When B1 N1 (Fmm2) is calculated with PBE0, the computed lowest direct band-gap energy E$_{dir}$ is 6.666 eV. Experiment gives B1 N1 (hexagonal (layered), P63/mmc) a smallest direct gap of 6.42 eV (film, 300 K, photocurrent excitation spectroscopy).
When ZrSSe (P-3m1) is calculated with HSEsol, the computed lowest direct band-gap energy E$_{dir}$ is 1.328 eV.
When Ta3VO10 (Pm) is calculated with WC, the computed lowest direct band-gap energy E$_{dir}$ is 1.656 eV.
We ran hybrid DFT (HSE06) on a nanosheet of S3 Se1 W2 (+1.5% biaxial strain in its plane) and found that its computed lowest direct band-gap energy E$_{dir}$ is 2.233 eV.
When a sheet of WMoSe4 (+1% biaxial strain in its plane) is calculated with HSE03, the computed lowest direct band-gap energy E$_{dir}$ is 1.692 eV.
We ran PBEsol0 on TiO2 (Pnma) and found that its computed lowest direct band-gap energy E$_{dir}$ is 5.391 eV. Experiment gives TiO2 (anatase, I41/amd) a smallest direct gap of 3.5 eV.
When F1 Rb1 (Fm-3m) (on the lattice of CsF) is calculated with DFT (PBEsol), the computed lowest direct band-gap energy E$_{dir}$ is 4.975 eV. In experiments on unstrained F1 Rb1 (rock salt, Fm-3m), the band gap is 10.3 eV (mostly low-temperature values).
We ran HSE06@PBE on Bi1 S3 Sb1 (C2/m) and found that its computed lowest direct band-gap energy E$_{dir}$ is 1.125 eV.
We ran GFN1-xTB (tight binding) on C8 Hf1 Si7 (P3m1) and found that its computed lowest direct band-gap energy E$_{dir}$ is 1.576 eV.
When rock-salt RbH (Fm-3m) (-1% biaxial strain in the (001) plane) is calculated with hybrid DFT (HSE06), the computed lowest direct band-gap energy E$_{dir}$ is 3.910 eV. In the lab, unstrained RbH (Fm-3m) shows a band gap of 4.91 eV (powder, optical transmission).
When CaF2 (P42/mnm) (+2.4% biaxial strain in the (001) plane) is calculated with HSE06@PBE, the computed lowest direct band-gap energy E$_{dir}$ is 8.868 eV. As measured, unstrained CaF2 (Fm-3m) has a smallest direct gap of 12.1 eV (far-UV reflectance).
When Al1 In2 O6 Sc1 (R3) (-4.5% uniaxial strain along [0001]) is calculated with PBEsol0, the computed lowest direct band-gap energy E$_{dir}$ is 4.845 eV.
We ran GW (G0W0@PBE) on rock-salt ZnO (Fm-3m) (+2% uniaxial strain along [110]) and found that its computed lowest direct band-gap energy E$_{dir}$ is 3.236 eV. As measured, unstrained ZnO (wurtzite, P63mc) has a band gap of 3.37 eV.
When Nb1 O5 Ta1 (Pm) (-2.25% uniaxial strain along [100], other dimensions held) is calculated with PBE0, the computed lowest direct band-gap energy E$_{dir}$ is 4.332 eV.
We ran HSEsol on O3 Si1 Zn1 (C2/m) and found that its computed lowest direct band-gap energy E$_{dir}$ is 4.471 eV.
We ran PBE0 on B1 BaTe and found that its computed lowest direct band-gap energy E$_{dir}$ is 3.470 eV.